Q: What does HSE06 give for MgY2S3 (I4/mmm)?
A: The density of states within about 0.2 eV of the Fermi energy is 0.230 states/eV per atom.

Task: estimate the SCAN+rVV10 result for a 2D slab of SnPdSe4 (No. 12) (4L).
Answer: electron affinity 5.11 eV

Q: What does r²SCAN give for Zn2AgY3Mg3 (No. 157)?
A: The density of states within about 0.4 eV of the Fermi energy is 0.773 states/eV per atom.

In experiments on RhNb (Pmma), the volume is 15.25 Å³/atom (diffraction).
Q: What does SevenNet-l3i5 (machine-learned potential) give for RhNb (No. 51)?
A: The V/N is 16.2 Å³ per atom.

Q: What does HSE06 give for a neutral Ti antisite on the Sb site (Ti(Sb)) in GaTi3Zr3Sb2 (No. 189) (relative to the pure elements, supercell of 27 atoms) (remark: doubtful: it includes the strain energy of another functional's geometry)?
A: The energy of formation is 4.27 eV.

Task: estimate the r²SCAN result for Pd2La2Mg (No. 127).
Answer: density of states within about 0.4 eV of the Fermi energy 0.665 states/eV per atom

Q: What does PBEsol give for Cr-site In (In(Cr)) in A15 Cr3Si (substitution level 1/24)?
A: The density of states within about 0.4 eV of the Fermi energy is 0.741 states/eV per atom.

Task: estimate the r²SCAN result for AlTi5Rh2Cu4 (No. 107).
Answer: ρ 7.051 g/cm³, mean nearest-neighbour (NN) spacing 2.607 Å, cell length a 4.250 Å, c lattice constant 18.94 Å, average distance between Al and its 14 nearest neighbours 2.794 Å and average distance between Ti and its 14 nearest neighbours 2.829 Å

Q: What does PBEsol give for Pt2KCsO4(010) (No. 38) (thickness t = 10.2 Å)?
A: The density of states within about 0.2 eV of the Fermi energy is 0.527 states/eV per atom.

Task: estimate the HSE06 result for a neutral As interstitial in In6P3As2Sb (Pm) (24-atom cell).
Answer: computed HOMO-LUMO energy gap ΔEHL 0.000 eV

Q: What does r²SCAN+SOC give for Sb-site Sn (Sn(Sb)) (site 4 of 4) in GaIn5As2Sb4 (No. 6) (substitution level 1/8) (remark: doubtful: it includes the strain energy of another functional's geometry)?
A: The energy of substitution is 0.27 eV.

Task: estimate the r²SCAN-L result for a neutral Ga antisite on the Ir site (Ga(Ir)) in Ga5IrHf (No. 123) (supercell of 28 atoms).
Answer: density of states within about 0.4 eV of the Fermi energy 0.334 states/eV per atom

Task: estimate the r²SCAN+D3(BJ)+SOC result for Ti4HfC5(001) (No. 87) (thickness t = 8.7 Å) (remark: doubtful: it includes the strain energy of another functional's geometry).
Answer: surface formation energy 2.21 J m-2

Task: estimate the PBEsol result for Sb-site In (In(Sb)) in Hf4SbAs2P (No. 187) (substitution level 1/4) (remark: doubtful).
Answer: energy of substitution 1.53 eV

Task: estimate the HISS result for Al2InP3(010) (No. 9) (thickness t = 17.8 Å).
Answer: computed direct band gap 2.621 eV

Q: What does r²SCAN give for a neutral Co-on-B antisite (9-fold site) in Co4B3 (C2/c) (42-atom cell, B-rich)?
A: The energy of formation is 3.47 eV.